First-principles data

Compound; Space group; System; Method; Remark; Result; expt.
marcasite-type FeSe2; No. 58; neutral interstitial Fe, supercell of 24 atoms, under iron-rich conditions; optB86b-vdW; doubtful: it includes the strain energy of another functional's geometry; formation energy 1.57 eV; -
CsRbI2; R-3m; (11-20) surface, 8.1 Å film; HSE06@PBE; -; calculated smallest direct gap 4.086 eV; -
Hg2MgSTe2; Imm2; (100) surface, 4.5 Å film; GGA-PBE; -; electron affinity 4.11 eV; -
Na3PaF8; No. 139; neutral He interstitial, 24-atom cell, chemical potentials of the pure elements; r²SCAN; doubtful: it includes the strain energy of another functional's geometry; formation energy 0.24 eV; -
MgZnO2; No. 156; neutral Zn-site vacancy (site 1 of 3), 48-atom simulation cell; optB88-vdW; doubtful: the moment doesn't fit the electron count, so bands are partly filled on this k-mesh; "net spin moment of the cell 1.774 μB; largest spin moment on one atom 0.164 μB"; -
GeSb2Se2Te2; No. 160; sheet, thickness of 2 layers; PW91; doubtful; ionization energy 5.64 eV; -
GaSe; -; sheet; r²SCAN; -; electron affinity 3.44 eV; -
Al2B2P3N; No. 187; -; r²SCAN; -; hole mass (harmonic mean over directions) 1.002 m_e; -
Sc2InN3; No. 139; (110)-oriented surface, 9.2 Å slab; PET-OMat-S (machine-learned potential); -; surface energy 0.93 J/m²; -
In2O3; No. 60; (010)-oriented surface, 5.5 Å slab; GGA-PBEsol; -; surface energy 1.35 J/m²; -
Fe4CoNi2; R-3m; -; PET-OMat-S (machine-learned potential); without LO-TO splitting; highest zone-center phonon 261 cm⁻¹; -
Sb2Se3; -; sheet; PBE0@PBE; -; electron affinity 4.53 eV; -
SnSi2Ge3; No. 8; neutral interstitial Sn, 36-atom cell, chemical potentials of the pure elements; GGA-PBEsol; -; formation energy 3.25 eV; -
Ta2VSi6; No. 21; -; PET-MAD-S 1.6 (machine-learned potential); -; formation energy -0.45 eV per atom; -
rock-salt SnTe; Fm-3m; (110) surface, 11.3 Å film; r²SCAN; -; work function 4.40 eV; SnTe (cubic, Fm-3m): work function = 5.4 eV (298 K)
alpha-GeSe; -; -; HSE06@PBE; -; calculated smallest direct gap 1.423 eV; smallest direct gap = 1.21 eV (orthorhombic layered, 300 K, photoreflectance)